DFT results

Within WC, the magnesium telluride MgTe [No. 216] is found to have a V/N of 33.5 Å3/atom. In experiments on MgTe (P63mc), the volume is 32.42 Å³/atom (diffraction). Within GFN1-xTB (tight binding), the niobium tungsten selenide NbWSe5 [No. 11] (+2.4% biaxial strain parallel to (100), zero out-of-plane strain) is found to have a density of states N(E) averaged over approximately EF ± 0.4 eV of 0.482 states/eV per atom, an energy relative to the unstrained structure of 10.77 meV per atom and a direction-averaged in-plane stress σip (positive for tension) of 3.448 GPa. the iron nitride Fe4N3 [No. 139] ((100)-layered antiferromagnetic order) was studied in DFT (r2SCAN), where its magnetic moment per atom equals 0.00 Bohr magnetons per atom. Within HISS+SOC, intermetallic YPdAl5 [No. 123] (-0.5% [100] uniaxial strain) is found to have a computed band gap Eg of 0.00 eV. SrPbLa2CoTe2O12 [No. 146] was studied in hybrid DFT (HSE06) (remark: doubtful: two programs disagree under PBEsol), where its computed band gap Eg equals 3.78 eV. cubic ZrCuF6 was studied in DFT (r2SCAN) (remark: doubtful: the average over energy may be far from the value at the Fermi level itself, and can even change the other way), where its density of states N(E) averaged over approximately EF ± 0.2 eV equals 0.531 states/eV per atom. Within r²SCAN+rVV10, W2MoSe2Te4 [No. 156] is found to have a computed smallest direct gap of 0.201 eV. the tantalum molybdenum telluride Ta4MoTe10 [No. 160] was studied in rev-vdW-DF2, where its density of states N(E) averaged over approximately EF ± 0.4 eV equals 0.587 states/eV per atom. intermetallic Lu2FeIn [No. 123] (using the Sc2FeIn cell parameters) was studied in DFT-PBEsol, where its reflectance (589 nm) equals 50.00 %, its index of refraction at 589 nm equals 3.520, its optical constant k at λ = 589 nm equals 2.780, its index of refraction at 193 nm equals 1.407 and its optical constant k at λ = 193 nm equals 2.325. CuInSbS4 [No. 74] was studied in r²SCAN+D4, where its V/N equals 21.0 Å3/atom. Within DFT (LDA), hcp Al is found to have an elastic Debye temperature θD of 402.9 K. In the lab, Al (phase not stated) shows a Debye temperature of 418 K (1 to 20 K, calorimetric). Li2Ta2SeTe3 [P3m1] was studied in DFT (LDA), where its hole effective mass (harmonic mean over directions) equals 0.760 m_e. PdCu4 [P42/m] (-1.2% biaxial strain in the (001) plane) was studied in DFT-PBEsol, where its density of states N(E) averaged over approximately EF ± 0.4 eV equals 0.331 states/eV per atom, its energy relative to the unstrained structure equals 1.951 meV per atom and its direction-averaged in-plane stress σip (positive for tension) equals -1.883 GPa. Within DFT (r2SCAN), rhombohedral KNbO3 ([11-20]–[1-100] shear strain: +2.25%) (remark: doubtful) is found to have a hole effective mass (harmonic mean over directions) of 1.550 m_e. Within hybrid DFT (HSE06), B5P2AsSb2 [No. 5] is found to have a V/N of 14.2 Å3/atom. Within DFT (r2SCAN), ordered Sn0.5Si0.5O2 [No. 149] (ordering with P312 symmetry, 88% of pairs unlike) is found to have a hole effective mass (harmonic mean over directions) of 3.111 m_e and a ΔE relative to the P63 configuration of -1.170 meV per atom. MgPb3Se2Te2 [R3m] (-2% biaxial strain in the (10-10) plane) was studied in DFT-PBEsol, where its V/N equals 28.3 Å3/atom. Within LAK, perovskite CsCaH3 is found to have a hole effective mass (harmonic mean over directions) of 0.958 m_e. Within TASK, intermetallic AgCu2LaBi2 [No. 164] is found to have a density of states N(E) averaged over approximately EF ± 0.2 eV of 0.037 states/eV per atom. ordered GaP0.5As0.5 [No. 8] (+3% biaxial strain parallel to (010), zero out-of-plane strain) was studied in DFT (r2SCAN), where its mean nearest-neighbor separation equals 2.430 angstrom, its minimum first-shell distance around As equals 2.470 angstrom and its largest As–ligand distance in the first coordination shell equals 2.518 angstrom. SiCoGe [Pnma] was studied in DFT (r2SCAN), where its V/N equals 14.0 Å3/atom. Within hybrid DFT (HSE06), the hafnium telluride HfTe5 [No. 63] (remark: doubtful: it includes the strain energy of another functional's geometry) is found to have an E_form of -0.54 eV/atom. the strontium magnesium silver arsenide Sr3Mg2Ag2As4 [No. 164] was studied in DFT-PBEsol, where its E_form equals -0.87 eV/atom. Within r²SCAN+D3(BJ), the magnesium tin sulfide MgSnS3 [No. 148] is found to have an E_form of -1.01 eV/atom.